[r2SCAN+rVV10] chalcopyrite TlAgS2: bulk modulus B = 57 GPa
[DFT (r2SCAN)] CsSr(N3)3 [C2/c, No. 15]: mean atomic volume = 16.6 Å³/atom
[DFT (PBE)] LaIr3 [R-3m, No. 166], no spin: bulk modulus B = 185 GPa
[DFT (r2SCAN)] Sr2ZrTiO6 [I4/m]: mass density = 5.28 g cm⁻³, energy above the lowest-energy combination of other phases = 14 meV atom⁻¹, cohesive energy (E_coh) = 6.61 eV/atom
[r2SCAN+rVV10] GaAsO3 [R-3, No. 148]: E_form = -1.70 eV/atom
[r2SCAN+rVV10] PtBrCl [Pmn2_1, No. 31]: mean atomic volume = 24.4 Å³/atom
[DFT (r2SCAN)] CuNb2O6 [P2_1/c, No. 14] (remark: the magnetic order is undecided): net magnetic moment μ = 0.00 μB per atom
[r2SCAN+U fit to orders] LuMgV2O6 [P1]: spin-wave stiffness D from energy mapping = 104 meV Å²
[DFT (r2SCAN)] CaEu3Ni4 [Pmm2, No. 25]: E_form = -0.09 eV/atom
[DFT (r2SCAN)] Li7N2Cl [C2/c, No. 15]: mean atomic volume = 11.6 Å³/atom
[r2SCAN+rVV10] Al2Te3 [Cc, No. 9], gap: HSE06, wavelength: 589, thickness: 500: theoretical Kane energy at the minimum direct band gap = 0.07 eV
[an optimally tuned hybrid with spin-orbit coupling] SrHgF4 [I4_1/amd, No. 141]: theoretical Eg = 6.55 eV
[r2SCAN+rVV10] NbMo2Te5I [R3m, No. 160]: mean atomic volume = 26.4 Å³/atom
[rev-vdW-DF2] AgCuBr4 [C2/c, No. 15]: mass density = 5.31 g cm⁻³, energy above the lowest-energy combination of other phases = 15 meV atom⁻¹, electronic DOS g(EF) = 0.73 per eV per atom
[DFT (r2SCAN)] Mn4Rh3Te4 [P-43m, No. 215]: E_form = -0.44 eV/atom
[DFT (r2SCAN)] KTcF6 [R-3m]: mass density = 3.46 g cm⁻³
[r2SCAN+U] graftonite Fe3(PO4)2 [P2_1/c, No. 14] (remark: the magnetic order is undecided): maximum local magnetic moment = 3.41 μ_B, saturation magnetization = 0.31 T, magnetic energy difference ΔE = E_other − EFM (lowest-energy other order) = -5 meV per magnetic atom
[r2SCAN+rVV10] Rb2SiI6 [Fm-3m]: E_form = -0.90 eV/atom
[r2SCAN+U] Li2VIO7 [P-1]: E_form = -1.55 eV/atom
[DFT (r2SCAN)] Sc2Pt2In [Immm, No. 71]: mass density = 10.23 g cm⁻³, energy above the lowest-energy combination of other phases = 77 meV atom⁻¹, cohesive energy (E_coh) = 5.43 eV/atom, electronic DOS g(EF) = 0.46 per eV per atom
[DFT (PBE)] YbCuBi [P6_3mc, No. 186]: net magnetic moment μ = 0.00 μB per atom
[DFT (PBE)] Ce3Ni2B2N3 [I4/mmm, No. 139]: maximum local magnetic moment = 0.27 μ_B, saturation magnetization = 0.00 T, abs((N_↑ − N_↓)/(N_↑ + N_↓)) at EF = 0.0 %, magnetic energy difference ΔE = E_other − EFM (lowest-energy other order) = -1 meV per magnetic atom
[r2SCAN+U+rVV10] epsilon-Fe2O3: net magnetic moment μ = 0.00 μB per atom [lab value: Fe2O3 (Pna21): saturation moment per atom = 0.09378 μB (nanostructure, 5 K, SQUID magnetometry)]
[r2SCAN+rVV10] tetragonal BiOI [P4/nmm, No. 129]: area-normalized exfoliation energy = 17.1 meV Å⁻²
[DFT (r2SCAN)] LiNdCd2 [Fm-3m, No. 225]: mass density = 6.52 g cm⁻³, electronic DOS g(EF) = 0.496 per eV per atom
[rev-vdW-DF2] Ti3As2Te2 [R-3m, No. 166]: net magnetic moment μ = 0.00 μB per atom
[DFT (r2SCAN)] RhH3 [R-3c, No. 167], no spin: mass density = 6.42 g cm⁻³
[DFT (r2SCAN)] TlBF4 [F-43m, No. 216]: mass density = 4.43 g cm⁻³, energy above the lowest-energy combination of other phases = 83 meV atom⁻¹, cohesive energy (E_coh) = 4.71 eV/atom
[hybrid DFT (HSE06)] BaCuSF [P4/nmm]: mean atomic volume = 19.2 Å³/atom
[r2SCAN+rVV10] Zr2Br3Cl [P2_1/m, No. 11]: mean atomic volume = 25.1 Å³/atom
[a learned potential, harmonic, on a structure that the potential relaxed and DFT didn't] FeAsO4 [I4_1md, No. 109]: minimum optical mode frequency at Γ from a machine-learning force field (MLFF, imaginary modes negative) = 145 1/cm, ω_max(Γ) (MLIP, no LO-TO splitting) = 864 1/cm, MLIP-predicted frequency of the softest cell-doubling mode (negative for an unstable mode) = 104 1/cm, frequency of the most unstable phonon mode with a machine-learned interatomic potential (negative, or 0 if all modes are stable) = 0 1/cm, upper limit of the phonon spectrum predicted by an ML potential = 864 1/cm, mean phonon frequency ⟨ω⟩ (MLIP) = 431 1/cm
[evGW0 from r2SCAN] Sc(SO4)Br [C2/c, No. 15]: Eg^dir (evGW₀) = 7.35 eV